Computed values

According to DFT (PBE), monoclinic B4CoHfSc2 (C2/m, monoclinic) has a V/N of 12.7 Å^3/atom. At the DFT (PBEsol) level, 2H-SiC (P63mc) (started as wurtzite) shows a V/N of 10.3 Å^3/atom. In experiments on SiC (P63mc), the volume is 10.34 Å³/atom (diffraction). At the r²SCAN+D3(BJ) level, monoclinic ordered WNbSe3.5Te0.5 (Pm, monoclinic) shows a V/N of 21.9 Å^3/atom. At the SevenNet-0 (machine-learned potential) level, tetragonal Hf2O6PbSr (I-42m, tetragonal) shows a V/N of 14.0 Å^3/atom.